With HSE06@PBE, we obtain for a (001)-oriented tetragonal barium dioxide surface in I4/mmm, No. 139 (t$_{film}$ = 13.5 Å) a theoretical E$_{gap}$ of 4.05 eV.

Calculations on the neutral V$_\text{P}$ defect (next to 1 B) in GaAl$_6$BP$_8$ in P$\bar{4}$2m, No. 111 (32-atom supercell, referenced to the pure elements) with PBE yield a formation enthalpy of 3.35 eV.

With PBEsol, we obtain for BaSrTiO$_4$ in I4mm, No. 107 a theoretical direct band gap of 2.076 eV.

Calculations on a (11$\bar{2}$0)-oriented Ga$_2$NAs surface in P3m1, No. 156 (t$_{film}$ = 5.4 Å) with PBEsol+D3(BJ) (remark: doubtful: it includes the strain energy of another functional's geometry) yield a surface energy γ of 0.86 J m-2.

Calculations on matlockite-type bismuth(III) oxybromide with r2SCAN+D4 yield a volume per atom of 21.1 Å^3/atom. In the lab, it shows a volume of 20.64 Å³/atom (diffraction).

With HSE06@PBE, we obtain for the (10-10) surface of HgTe in P3221 (13.7 Å film) a theoretical direct band gap of 1.264 eV. Measurements on bulk HgTe (F-43m) find a band gap of 0.0 eV (300 K).

Calculations on PtPdCo$_2$SiGe$_3$ in Pm, No. 6 with MACE-MPA-0 (machine-learned potential) yield a polycrystalline shear modulus in the Voigt-Reuss-Hill approximation of 60.90 GPa, a Young's modulus (Voigt–Reuss–Hill average) of 160.8 GPa, a max. Γ phonon freq. (computed cell) of 305.8 cm^-1 and a mixing enthalpy with respect to Pm PtPdCo$_2$Si$_4$ and Pm PtPdCo$_2$Ge$_4$ of 9.794 meV per atom.

Calculations on the neutral V$_\text{O}$ defect (site 3 of 8) in SnGeSi$_6$O$_{16}$ in C2, No. 5 (24-atom supercell, referenced to the pure elements) with SevenNet-l3i5 (machine-learned potential) yield a formation enthalpy of 3.79 eV.